[OFR2] orthorhombic Nb8AsP7 (Cmm2, No. 35), point defect As_Nb[0] (site 2 of 5), 32-atom simulation cell, with respect to the elemental phases (remark: doubtful: it includes the strain energy of another functional's geometry): energy of formation = 4.5 eV
[MS0] tetragonal Ti8GaC4 (I4/m, No. 87), point defect Zr_Ti (site 2 of 2), x_Zr = 12.5%: electronic DOS in a window of about ±0.4 eV centered on the Fermi energy = 0.551 states/eV per atom
[HSE06] cubic ReSeTe (F-43m, No. 216), (001) slab, thickness t = 15.3 Å: computed bandgap energy = 0.0 eV
[HSE06] monoclinic Sr2VNbO6 (C2/m, No. 12), point defect Ba_Sr, 1 in every 6 substituted: electronic DOS in a window of about ±0.4 eV centered on the Fermi energy = 0.004 states/eV per atom, net spin magnetisation per cell = 6 μB, maximum site-projected spin moment = 1.514 μB
[r2SCAN] monoclinic Zr3MoRu2Si3 (Cm, No. 8), point defect V_Zr[0] (site 1 of 2), 27-atom simulation cell, with respect to the elemental phases: energy of formation = 5.0 eV
[r2SCAN] orthorhombic Rb3KC4O4 (Amm2, No. 38) (remark: doubtful): hole eff. mass (directional harmonic avg.) = 2.723 m0
[r2SCAN+SOC] tetragonal Sc2Rh5B2Ge (P4/mbm, No. 127), point defect Ti_Sc, 1 in every 8 substituted: electronic DOS in a window of about ±0.4 eV centered on the Fermi energy = 0.285 states/eV per atom
[MS-PBEl] V3CoGaSe8 (R3m), As substituting for Se (next to 1 Ga and 3 V), 1 in 16 (remark: doubtful: the average over energy may be far from the value at the Fermi level itself, and can even change the other way): electronic DOS in a window of about ±0.4 eV centered on the Fermi energy = 0.270 states/eV per atom, spin polarisation in the vicinity of the Fermi level = 57.12 %
[SevenNet-0 (machine-learned potential)] Cs2LiCrBr6 (P-3m1): enthalpy of formation = -1.5 eV per atom
[mBEEF] rhombohedral RuPtAl4 (R-3m, No. 166), point defect Ru_Al[0] (10-fold site), 24-atom simulation cell, with respect to the elemental phases (remark: doubtful: it includes the strain energy of another functional's geometry): energy of formation = 1.8 eV
[mBEEF] TaTe2, free-standing 2D crystal: vacuum work function = 5.2 eV
[HISS] tetragonal Ti2V2Mn (I4/mmm, No. 139): computed bandgap energy = 0.0 eV
[DD-RSH-CAM] HfGaF5 (C2/c), Ta substituting for Hf, 1 in 4 (remark: doubtful: differences from other cells or methods may come from unequal k-meshes, smearings or other settings): maximum site-projected spin moment = 0.477 μB
[PBEsol] Pd3Au8 (C2/m), neutral Au interstitial, 33-atom cell, Au-rich: energy of formation = 4.3 eV
[HSE06] tetragonal ZrTiO4 (P-421m, No. 113), (100) slab, thickness t = 7.1 Å: computed bandgap energy = 4.3 eV; vs measured: bulk ZrTiO4 (alloy, Pbcn): band gap 3.65 eV (diffuse reflectance at room temperature)
[MS-PBEl] monoclinic In3Ga3S2Te4 (Cm, No. 8), point defect Se_S (site 1 of 2), 1 in every 6 substituted: computed widest gap in the density of states around E_F = 1.134 eV, computed HOMO-LUMO gap = 1.134 eV
[HSE06] orthorhombic Ba4MnCuSi6 (Fmm2, No. 42) (remark: not the ground state): enthalpy of formation = -0.4 eV per atom
[r2SCAN] monoclinic IrAg2Zn5 (C2/m, No. 12): electronic DOS in a window of about ±0.4 eV centered on the Fermi energy = 0.273 states/eV per atom
[rVV10] orthorhombic Nb2MoVS8 (Pmm2, No. 25): electronic DOS in a window of about ±0.4 eV centered on the Fermi energy = 0.490 states/eV per atom, spin polarisation in the vicinity of the Fermi level = -14.18 %, maximum site-projected spin moment = 1.012 μB
[BLYP] trigonal Co5Pd (P-3m1, No. 164): electronic DOS in a window of about ±0.4 eV centered on the Fermi energy = 1.005 states/eV per atom, spin polarisation in the vicinity of the Fermi level = -51.06 %, maximum site-projected spin moment = 1.724 μB
[BEEF-vdW] MgCu5 (R32), (10-10) surface, 6.5 Å film: electronic DOS in a window of about ±0.2 eV centered on the Fermi energy = 0.370 states/eV per atom
[GAM] monoclinic TaSn3S4Se4 (P2/m, No. 10), point defect Br_Se (next to 3 Sn), 1 in every 8 substituted (remark: doubtful: it includes the strain energy of another functional's geometry): substitution energy = -0.4 eV
[PBEsol] monoclinic BaScAuS3 (P21/m, No. 11), (010) slab, thickness t = 5.9 Å: ionization energy = 4.6 eV
[r2SCAN] SrAl2H2 (P-3m1), (11-20) surface, 9.0 Å film: vacuum work function = 3.7 eV
[r2SCAN+rVV10] D019 MoCo3 (P63/mmc), Au substituting for Mo, 1 in 6 (remark: doubtful: it includes the strain energy of another functional's geometry): substitution energy = 1.4 eV
[HSE06] tetragonal GaSnBi (I4mm, No. 107), (100) slab, thickness t = 12.0 Å: computed bandgap energy = 0.0 eV
[HISS] K2NaRhF6 (Fm-3m), (110) surface, 11.8 Å film: electron affinity = 2.3 eV
[vdW-DF-C09] Na3LuCl6 (R-3), neutral Cl interstitial, 30-atom cell, from the pure elements (remark: doubtful: it includes the strain energy of another functional's geometry): energy of formation = 0.1 eV
[HSE06] RbNbCl6 (R-3m), (11-20) surface, 9.6 Å film: ionization energy = 8.3 eV
[vdW-DF-cx] monoclinic Sc2Bi2Sb2Te9 (Cm, No. 8), free-standing 2D crystal, 1 ML (remark: doubtful: it includes the strain energy of another functional's geometry): enthalpy of formation = -0.5 eV per atom
[HSEsol] monoclinic NiAuSn6 (C2/m, No. 12), (110) slab, thickness t = 9.9 Å (remark: doubtful: it includes the strain energy of another functional's geometry): surface formation energy = 0.7 J/m²
[vdW-DF-cx] tetragonal Cu2InAlSe4 (I-42m, No. 121) (remark: doubtful: it includes the strain energy of another functional's geometry): enthalpy of formation = -0.5 eV per atom